Simulation summary

MgHfZn2 (space group R3m) / DFT-r2SCAN / computed E_gap: 0.0 eV
Sn5Te4 (space group I4/m) / r2SCAN+rVV10 / computed E_gap: 0.0 eV
Y8Si (space group Pbcm) / DFT-r2SCAN / computed E_gap: 0.0 eV
K3O6V2 (space group Cmmm) / DFT-HSE06 / computed E_gap: 2.3 eV
LiMn2O4 (space group Pnma) / r2SCAN+U / computed E_gap: 0.6 eV [lab value: LiMn2O4 (Fd-3m): band gap = 1.2 eV]
As3AuSiSn2 (space group P1) / r2SCAN+rVV10 / computed E_gap: 0.0 eV
Ge3S5 (space group C2/c) / r2SCAN+rVV10 / computed E_gap: 2.4 eV
Sr3CaH6F2 (space group Pm) / DFT-HSE06 / computed E_gap: 4.7 eV
O9Sb2Sr4 (space group P321) / GW (G₀W₀@r2SCAN) / computed E_gap: 5.7 eV
PdSiV (space group Pnma) / DFT-r2SCAN / computed E_gap: 0.0 eV
Ba2FeMnO12Sr2TaW (space group R3) / DFT-HSE06 / computed E_gap: 2.1 eV
Ba2Co3O8 (space group I-42m) / DFT-HSE06 / computed E_gap: 2.3 eV
O2Ti (space group C2/c) / DFT-r2SCAN / computed E_gap: 4.0 eV [lab value: O2Ti (anatase, I41/amd): band gap = 3.2 eV]
Mn3S4 (space group Cmmm) / r2SCAN+rVV10 / computed E_gap: 0.0 eV
Bi3GaSe6 (space group C2/m) / r2SCAN+rVV10 / computed E_gap: 1.4 eV
AlAsO4 (space group Cmmm) / DFT-HSE06 / computed E_gap: 3.6 eV
BeCl4Li2 (space group Pnma) / r2SCAN0 / computed E_gap: 9.1 eV
Cr3NZn2 (space group P4132) / DFT-PBEsol / computed E_gap: 0.0 eV
B3Se (space group P-3m1) / DFT-HSE06 / computed E_gap: 3.8 eV
Mg2O3Zn (space group R3m) / r2SCANh / computed E_gap: 3.5 eV
Cu3MoO6 (space group P-1) / DFT-r2SCAN / computed E_gap: 0.9 eV
Mg3MnO6V2 (space group P2/m) / r2SCAN+U / computed E_gap: 2.1 eV
LiYTeS (space group R3m) / DFT-HSE06 / computed E_gap: 1.7 eV
Al2Au2Zr (space group P-3m1) / DFT-r2SCAN / computed E_gap: 0.0 eV
AlH2Mn8Ti7 (space group P4/mmm) / DFT-r2SCAN / computed E_gap: 0.0 eV
F6O5Sn4 (space group Cmmm) / DFT-HSE06 / computed E_gap: 2.8 eV
CCoY (space group P42/mmc) / DFT-r2SCAN / computed E_gap: 0.0 eV [lab value: band gap = 0 eV (a metal, no gap)]
O6Ru3Ti (space group R3) / r2SCAN+U / computed E_gap: 0.0 eV
IrO3Sr (space group Cmcm) / DFT-r2SCAN / computed E_gap: 0.0 eV [lab value: IrO3Sr (Pnma): band gap = 0 eV (a metal, no gap)]
Li2CoP4O12 (space group Pnma) / DFT-HSE06 / computed E_gap: 5.0 eV
Ag6O7Se2 (space group R-3m) / DD-r2SCANH with spin-orbit coupling / computed E_gap: 3.1 eV
CaAs2Se4 (space group P21/c) / DFT-r2SCAN / computed E_gap: 1.5 eV